Calculated properties

Task: estimate the HSEsol result for ZnGa7Al8Sb16 (space group P1).
Answer: volume per atom 28.4 Å^3/atom

Task: estimate the the study of doping limits (r2SCAN, against HSE06's band edges) result for A-type Pr2O3.
Answer: p-type doping limit above the VBM 1.11 eV

Task: estimate the evGW0 from r2SCAN result for BeP2 (space group C2/c).
Answer: minimum direct band gap (evGW0) 1.98 eV

Q: What does r²SCAN give for a neutral V_N center in Ti4SiN3 (space group P63/mmc)?
A: The net magnetic moment of the vacancy supercell relative to the pristine supercell is 0.00 μ_B.

Task: estimate the r²SCAN result for Ba4Ga3Si (space group Pmm2).
Answer: maximum on-site magnetic moment 0.10 μ_B, μ_0M_s 0.00 T, spin polarization ratio at the Fermi energy (absolute value) 0.00 % and energy by which FM order is favored over the best competing order -11 meV per magnetic atom

Q: What does r²SCAN give for NdMn3V4O12 (space group Im-3)?
A: The density is 5.69 g/cc, the decomposition energy ΔEd (compound minus competing phases) is 18 meV per atom and the DOS at EF is 0.39 per eV per atom.

Q: What does r2SCANh give for Ba7TiTa16O48 (space group P-31m)?
A: The volume per atom is 15.2 Å^3/atom.

Task: estimate the r²SCAN result for Al3BN4 (space group P1) (no spin).
Answer: calculated Eg 3.88 eV

Task: estimate the r²SCAN result for Y2ZrCo2 (space group Immm).
Answer: modulus of elasticity in shear 33 GPa and modulus of elasticity 86 GPa

Q: What does HSE06 give for Ac2PtTe (space group P63/mmc)?
A: The calculated Eg is 0.00 eV.

Q: What does r²SCAN give for Sc7Ir2S2 (001) (space group Imm2)?
A: The surface energy is 1.14 J m-2.

Q: What does r²SCAN give for SrRu2B2 (space group Fddd)?
A: The density is 6.82 g/cc, the decomposition energy ΔEd (compound minus competing phases) is 54 meV per atom, the cohesive energy is 5.69 eV per atom and the DOS at EF is 0.45 per eV per atom.

Q: What does GGA-PBEsol give for BaCu2O2 (space group I41/amd)?
A: The volume per atom is 16.0 Å^3/atom.
Measurements on it find a volume of 16.48 Å³/atom (diffraction).

Task: estimate the HSE06 result for K2Cu2ThS4 (space group C2/m).
Answer: formation energy -1.40 eV per atom

Q: What does r2SCAN+U give for a neutral V_O center in rhodonite (CaMn4Si5O15) (oxygen-rich environment)?
A: The formation energy E_f is 5.55 eV.

Task: estimate the r²SCAN result for Sc3SiS2 (space group Immm).
Answer: formation energy -1.70 eV per atom